formula & space group & experimental value & theory & remark & result \\
\hline
antiperovskite Ca$_3$SnO & Pm$\bar{3}$m, cubic & volume 22.59 Å³/atom (diffraction) & rev-vdW-DF2 & - & volume per atom 22 Å3/atom \\
YbNi$_4$Zn & F$\bar{4}$3m, cubic & - & LDA & doubtful & DOS within ~0.2 eV of E$_F$ 1.091 states/eV per atom \\